* WNi3Mg2 (space group P4/mmm): MS0 mean atomic volume 13.2 Å³ per atom
* SrYAgS2Se (space group Cmcm): CAM-B3LYP mean atomic volume 25.1 Å³ per atom
* In2Al5As4P3 (space group R3m): LDA mean atomic volume 22.7 Å³ per atom
* NbAs2 (niobium diarsenide) (space group C2/m), (001)-plane biaxial strain: +1.5%: r2SCANh+SOC mean atomic volume 18.4 Å³ per atom; vs experimental value: unstrained NbAs2 (C2/m): volume 18.01 Å³/atom (295 K, diffraction)
* Ruddlesden-Popper Ba2SnO4 (space group I4/mmm): HSE mean atomic volume 16.3 Å³ per atom; vs experimental value: volume 16.17 Å³/atom (diffraction)
* Ni2Al3 (space group P63/mmc): MS2 mean atomic volume 14.4 Å³ per atom
* KNCO (space group R3m): GGA-PBEsol mean atomic volume 19.6 Å³ per atom
* W2Si3C5 (space group P3m1): r²SCAN mean atomic volume 11.4 Å³ per atom